Computed values

When the (010) surface of Zn3In (Cmcm) (12.6 Å film) is calculated with HSE06, the work function is 4.12 eV.
When a (010) slab of La5RuSn2 (approximately 12 Å thick, indexed in the unit cell of the ordered structure) is calculated with PBEsol, the lattice constant a is 4.763 Å, the lattice constant b is 8.132 Å, the mean distance to the nearest neighbour is 2.948 Å and the height between the outermost atoms is 10.97 Å.
When a neutral rubidium vacancy in CsCl-type RbH (32 atoms/cell) is calculated with r²SCAN, the calculated widest gap near the Fermi level is 2.901 eV and the calculated gap between filled and empty levels is 0.000 eV. In experiments on undoped RbH (Fm-3m), the optical gap is 4.91 eV (at an unstated temperature, by optical transmission).
When a Zr4NbPd3(110) slab (P4/mmm) (12.0 Å thick layer) is calculated with SG4, the calculated band gap is 0.00 eV.
We ran HSE06 on substitutional indium on the tin site in Sr4SnO6 (R-3c) (1 of 4 replaced) (remark: doubtful: it includes the strain energy of another functional's geometry) and found that its substitution energy is 3.02 eV.
When an AuAg4(110) slab (I4/m) (4.5 Å thick layer) is calculated with r²SCAN, the calculated band gap is 0.00 eV.
When Ga6As4PSb (P1) is calculated with HSE06, the energy of mixing from Ga6P5Sb and Ga6As5Sb in the Cm structure is 7.785 meV/atom.
We ran r²SCAN on TiWB2 (Pmc21) and found that its energy of formation is -0.82 eV/atom.
We ran LDA on substitutional aluminum on the tin site in ordered Sn0.25Ge0.375Si0.375 (Amm2) (1 of 8 replaced) (remark: doubtful: it includes the strain energy of another functional's geometry) and found that its substitution energy is 0.16 eV.
We ran r²SCAN on a neutral lanthanum vacancy in rock-salt LaS (S-rich limit, 32-atom supercell) and found that its defect formation energy is -2.43 eV.
When Ag2Se3STa2O14 (Pm) is calculated with r2SCAN+D3(BJ), the energy of formation is -1.55 eV/atom.
We ran MS0 on face-centered cubic Au and found that its density of states within about 0.4 eV of the Fermi level is 0.281 states/eV per atom.
We ran PBEsol on the (100) surface of Nb8Sn (I4/mmm) (9.8 Å film) and found that its surface energy is 2.75 J/m2.
We ran PBEsol on a neutral fluorine interstitial in matlockite-type BaFI (P4/nmm) (24 atoms/cell) (remark: doubtful) and found that its net spin moment of the cell is 0.333 μB and its largest spin moment on one atom is 0.057 μB.
We ran PBEsol on LuPtAs (P63/mmc) and found that its density of states within about 0.4 eV of the Fermi level is 0.289 states/eV per atom.
We ran GAM on Mg2Hg2Pb3GeAs8 (C2) and found that its volume is 31.1 Å³/atom.